hybrid DFT (HSE06) predicts that cubic gallium monophosphide has a computed largest spacing between adjacent energy levels near the Fermi level of 2.345 eV and a computed E$_{LUMO}$ − E$_{HOMO}$ of 2.345 eV. Measurements on it find a band gap of 2.35 eV.

CAM-B3LYP predicts that N substituting for S in Na3VO3S (R3c) (1 in 4) (remark: doubtful: the run may have ended in a false, metastable or unconverged electronic or spin state) has a computed largest spacing between adjacent energy levels near the Fermi level of 3.435 eV, a computed E$_{LUMO}$ − E$_{HOMO}$ of 0.000 eV and a maximum local spin moment of 0.642 μB.

MS-PBEl gives a neutral missing silicon atom in tetragonal TiSiC$_2$ (P-4m2) (supercell of 32 atoms) (remark: doubtful: the moment doesn't fit the electron count, so bands are partly filled on this k-mesh) a computed largest spacing between adjacent energy levels near the Fermi level of 0.493 eV and a computed E$_{LUMO}$ − E$_{HOMO}$ of 0.000 eV.

hybrid DFT (HSE06) gives monoclinic InGa$_5$P$_6$ (P2) a computed largest spacing between adjacent energy levels near the Fermi level of 2.297 eV and a computed E$_{LUMO}$ − E$_{HOMO}$ of 2.297 eV.

hybrid DFT (HSE06) predicts that tetragonal Lu$_2$MoO$_6$ (I-42m) has a computed largest spacing between adjacent energy levels near the Fermi level of 5.055 eV and a computed E$_{LUMO}$ − E$_{HOMO}$ of 5.055 eV.

HSE12s gives a neutral lanthanum interstitial in monoclinic CaLa$_2$RuO$_6$ (P2$_1$/c) (supercell of 40 atoms) (remark: doubtful) a computed largest spacing between adjacent energy levels near the Fermi level of 2.260 eV.

hybrid DFT (HSE06) gives cadmium incorporated on the indium sublattice in rhombohedral ScZn$_3$InO$_6$ (R3m) (substitution level 1/4) a computed largest spacing between adjacent energy levels near the Fermi level of 2.399 eV, a computed E$_{LUMO}$ − E$_{HOMO}$ of 0.000 eV, a net spin magnetic moment per cell of 1 μB and a maximum local spin moment of 0.152 μB.

M08-SO predicts that rhombohedral diantimony tritelluride (R-3m) has a computed largest spacing between adjacent energy levels near the Fermi level of 2.040 eV and a computed E$_{LUMO}$ − E$_{HOMO}$ of 2.040 eV. In the lab, it shows a band gap of 0.28 eV.

DFT (LDA) predicts that S substituting for O (next to 1 Nb) in InNbO4 (P2/c) (1 in 16) has a computed largest spacing between adjacent energy levels near the Fermi level of 2.477 eV and a computed E$_{LUMO}$ − E$_{HOMO}$ of 2.477 eV.

hybrid DFT (HSE06) gives phosphorus incorporated on the oxygen sublattice (3-fold site) in fergusonite lutetium orthoniobate (substitution level 1/16) a computed largest spacing between adjacent energy levels near the Fermi level of 1.429 eV, a computed E$_{LUMO}$ − E$_{HOMO}$ of 1.429 eV, a net spin magnetic moment per cell of 1 μB and a maximum local spin moment of 0.428 μB.

hybrid DFT (HSE06) predicts that Br substituting for S (site 1 of 6) in Zn4S3Se (Cm) (1 in 12) has a computed largest spacing between adjacent energy levels near the Fermi level of 2.557 eV and a computed E$_{LUMO}$ − E$_{HOMO}$ of 0.000 eV.

MS2 predicts that orthorhombic B$_3$P$_2$As (Pmm2) has a computed largest spacing between adjacent energy levels near the Fermi level of 1.547 eV and a computed E$_{LUMO}$ − E$_{HOMO}$ of 1.547 eV.

r2SCAN+rVV10 predicts that indium incorporated on the tin sublattice (site 1 of 2) in monoclinic TiSn$_3$S$_8$ (C2/m) (substitution level 1/6) has a computed largest spacing between adjacent energy levels near the Fermi level of 0.487 eV and a computed E$_{LUMO}$ − E$_{HOMO}$ of 0.000 eV.

BLYP predicts that a neutral palladium-on-mercury antisite in monoclinic Rb$_2$PdHg$_2$Cl$_8$ (C2/m) (supercell of 26 atoms) has a computed largest spacing between adjacent energy levels near the Fermi level of 1.506 eV and a computed E$_{LUMO}$ − E$_{HOMO}$ of 1.506 eV.

WC predicts that antimony incorporated on the lead sublattice in monoclinic Sr$_2$PbSnO$_6$ (P2$_1$/c) (substitution level 1/4) has a computed largest spacing between adjacent energy levels near the Fermi level of 1.070 eV and a computed E$_{LUMO}$ − E$_{HOMO}$ of 0.000 eV.

DFT (PBEsol) gives nitrogen incorporated on the phosphorus sublattice in triclinic LiMnPO$_5$ (P-1) (substitution level 1/4) a computed largest spacing between adjacent energy levels near the Fermi level of 0.711 eV and a computed E$_{LUMO}$ − E$_{HOMO}$ of 0.711 eV.

HSE06+D3(BJ) gives aluminum incorporated on the gallium sublattice in monoclinic InGaSe$_3$ (C2/m) (substitution level 1/6) a computed largest spacing between adjacent energy levels near the Fermi level of 1.451 eV and a computed E$_{LUMO}$ − E$_{HOMO}$ of 1.451 eV.

RS-DDH gives a neutral Al-on-Ga antisite (site 4 of 5) in Ga5AlSb6 (Pm) (24-atom cell) a computed largest spacing between adjacent energy levels near the Fermi level of 0.723 eV and a computed E$_{LUMO}$ − E$_{HOMO}$ of 0.723 eV.

r2SCANh predicts that a neutral missing oxygen atom (3-fold site) in monoclinic lithium superoxide (LiO$_2$) (P2$_1$/c) (supercell of 24 atoms) has a computed largest spacing between adjacent energy levels near the Fermi level of 3.223 eV and a computed E$_{LUMO}$ − E$_{HOMO}$ of 1.533 eV.

DD-RSH-CAM predicts that orthorhombic FrY$_2$F$_7$ (Cmmm) has a computed largest spacing between adjacent energy levels near the Fermi level of 11.95 eV and a computed E$_{LUMO}$ − E$_{HOMO}$ of 11.95 eV.

hybrid DFT (HSE06) gives rhombohedral BeZn$_{17}$Te$_{18}$ (R3m) a computed largest spacing between adjacent energy levels near the Fermi level of 2.292 eV and a computed E$_{LUMO}$ − E$_{HOMO}$ of 2.292 eV.

DFT (r2SCAN) predicts that a neutral Se-on-S antisite (next to 4 Cd) in Cd3Zn3S2Se4 (P3m1) (48-atom cell) has a computed largest spacing between adjacent energy levels near the Fermi level of 1.291 eV and a computed E$_{LUMO}$ − E$_{HOMO}$ of 1.291 eV.

hybrid DFT (HSE06) gives a neutral Li vacancy in KLi2As (R-3m) (52-atom cell) a computed largest spacing between adjacent energy levels near the Fermi level of 1.057 eV and a computed E$_{LUMO}$ − E$_{HOMO}$ of 0.000 eV.

DFT (PBEsol) predicts that Cd(Ga) in cubic francium silver gallium fluoride (Fr₂AgGaF₆) (Fm3̄m, no. 225) (1 out of 4) has a computed largest spacing between adjacent energy levels near the Fermi level of 2.285 eV and a computed E$_{LUMO}$ − E$_{HOMO}$ of 0.000 eV.